Simulation summary

- La₃Pt₄ [R3̄, no. 148]: r2SCAN+D4 bulk modulus B0 100 GPa
- Zn₂NiTa₂O₈ [C2/c, no. 15]: r2SCAN meta-GGA bulk modulus B0 156 GPa
- La₃CSb [P6₃/mmc, no. 194]: r2SCAN meta-GGA bulk modulus B0 45 GPa
- triplite (Mn₂(PO₄)F): r2SCAN+U bulk modulus B0 111 GPa
- Rb₃Au₃As₂ [R3̄m, no. 166]: r2SCAN+rVV10 bulk modulus B0 26 GPa
- NiRhB [Pnma, no. 62]: r2SCAN meta-GGA bulk modulus B0 281 GPa
- Mn₄O₇ [P1̄, no. 2]: r2SCAN meta-GGA bulk modulus B0 148 GPa
- Tl2HgSnS4 [I-42m]: r2SCAN+rVV10 bulk modulus B0 34 GPa
- In₂PbSe [I4̄2d, no. 122]: r2SCAN+rVV10 bulk modulus B0 38 GPa
- rock-salt ScSb [Fm3̄m, no. 225]: r2SCAN+rVV10 bulk modulus B0 73 GPa [experiment: bulk modulus = 58 GPa (powder, synchrotron X-ray diffraction under pressure)]
- Zn₂TeO₅ [P2₁, no. 4]: r2SCAN meta-GGA bulk modulus B0 112 GPa
- ordered Zr₀.₅Ti₀.₅W₂ [F4̄3m, no. 216]: r2SCAN meta-GGA bulk modulus B0 224 GPa